Q: What does r²SCAN give for hexagonal Sr<sub>3</sub>BO<sub>3</sub>P in P6<sub>3</sub>/mmc, no. 194?
A: The Fröhlich coupling constant for electrons is 1.49, the Fröhlich polaron binding energy for electrons is 64.3 meV, the Fröhlich polaron mass for electrons is 0.415 m_0, the Fröhlich hole–LO-phonon coupling constant α is 4.05, the hole Fröhlich polaron binding energy E<sub>pol</sub> is 183.7 meV and the ⟨ħω_LO⟩ is 43 meV.

Q: What does r²SCAN give for rhombohedral CoErH<sub>6</sub> in R-3m, no. 166?
A: The V/N is 7.4 Å³ per atom.

Task: estimate the r²SCAN+U result for CsV2O5 in P21/c.
Answer: V/N 17.3 Å³ per atom
Measurements on CsV2O5 (P21/c) find a volume of 16.89 Å³/atom (diffraction).

Q: What does r²SCAN give for a (102)-oriented orthorhombic IrLaSb<sub>3</sub> surface in Pbcm, no. 57?
A: The E<sub>vac</sub> − E<sub>F</sub> is 4.10 eV.

Task: estimate the r²SCAN result for cubic CoGe<sub>2</sub> (cobalt digermanide) in Fm-3m, no. 225 (spin-orbit: if heavy).
Answer: logarithmic average phonon frequency ω<sub>log</sub> in r2SCAN, including any spin-orbit correction 15.6 meV, clean-limit London penetration depth (r2SCAN, with any spin-orbit correction) 43 nm, ξ<sub>0</sub> (clean limit, r2SCAN + any SOC correction) 304 nm, r2SCAN pairing gap variation over the Fermi surface, with spin-orbit correction if any 62 % and λ × mean-squared phonon energy from r2SCAN (SOC correction included, if any) 200 meV²

Task: estimate the r²SCAN result for triclinic NbTi<sub>6</sub>Gd<sub>9</sub>O<sub>28</sub> in P1, no. 1.
Answer: theoretical density 6.77 g/cm³, decomposition energy ΔE<sub>d</sub> (compound minus competing phases) 30 meV per atom and atomisation energy per atom 6.98 eV atom⁻¹

Task: estimate the AMSET without the carriers' screening of phonons (r²SCAN's bands fitted to HSE06's, with spin-orbit coupling) result for tetragonal InCu<sub>2</sub>BSe<sub>4</sub> in I-4, no. 82.
Answer: hole mobility at 600 K (AMSET) 22 cm²/Vs, (S²σ)_max for hole doping (AMSET, T = 600 K) 21.0 μW/(cm K²), S (AMSET, p = 10¹⁹ cm⁻³, T = 600 K) 451 uV/K, ZT_max (p-type, T = 600 K, κ<sub>ph</sub> assumed) 0.75, hole mobility μ<sub>h</sub> at 600 K along the second-highest-mobility axis (AMSET) 19 cm²/Vs and hole POP scattering rate at 600 K (undoped crystal) 86.3 per ps

Task: estimate the r²SCAN result for monoclinic Cd<sub>5</sub>Cu<sub>2</sub>Cs<sub>4</sub>S<sub>8</sub> in C2, no. 5.
Answer: theoretical density 4.72 g/cm³, decomposition energy ΔE<sub>d</sub> (compound minus competing phases) 30 meV per atom and atomisation energy per atom 3.02 eV atom⁻¹

Task: estimate the r²SCAN+rVV10 result for orthorhombic Ta<sub>2</sub>SnIn<sub>2</sub>O<sub>6</sub> in Cmcm, no. 63.
Answer: absolute reflectance anisotropy between polarizations at 633 nm 65 points

Q: What does r²SCAN give for monoclinic ZnBaI<sub>4</sub> in P2<sub>1</sub>/c, no. 14?
A: The V/N is 43.1 Å³ per atom.

Task: estimate the Boltzmann equation in r²SCAN+rVV10 result for AlSb in F-43m (temperature: 300).
Answer: Tr(κ<sub>L</sub>)/3 at room temperature from DFT (r2SCAN) and the Boltzmann transport equation 56.38 W/mK, lattice thermal conductivity along the least conductive direction at room temperature (BTE, r2SCAN) 56.38 W/mK, ratio of maximum to minimum directional lattice thermal conductivity at room temperature from the Boltzmann transport equation with the r2SCAN functional 1.00, mean relative phonon linewidth at room temperature (dispersion-corrected r2SCAN) 0.2 % and r2SCAN BTE coherent share of κ<sub>lat</sub> at room temperature 0.58 %
In the lab, it shows a thermal conductivity of 60 W/(m K) (sphalerite, 300 K).

Task: estimate the r²SCAN result for monoclinic FeSi<sub>3</sub> in P2<sub>1</sub>/m, no. 11.
Answer: bulk elastic modulus 156 GPa

Task: estimate the PBEsol result for a (0001)-oriented hexagonal GaCdHf<sub>4</sub>C<sub>2</sub> surface in P-6m2, no. 187.
Answer: surface energy 1.55 J/m2

Task: estimate the HSE06 result for rhombohedral Mo<sub>2</sub>WMgN<sub>6</sub> in R3m, no. 160.
Answer: theoretical VBM–CBM gap 1.50 eV

Q: What does PBEsol give for trigonal HfThGe<sub>2</sub>C<sub>12</sub> in P3m1, no. 156?
A: The bulk elastic modulus is 18 GPa.

Task: estimate the r²SCAN result for cubic In<sub>3</sub>O<sub>4</sub> in Fd-3m, no. 227.
Answer: lowest plasma energy E<sub>p</sub> over electric-field directions 3.08 eV, ω<sub>p</sub>,mid/ω<sub>p</sub>,max (principal values) 1, solar absorptance of a flat surface 67 %, visible light transmittance of a film 10 nm thick 90 %, plasmonic quality factor −ε<sub>1</sub>/ε<sub>2</sub> at 633 nm 0.26 and reflectivity R(λ = 633 nm) 26 %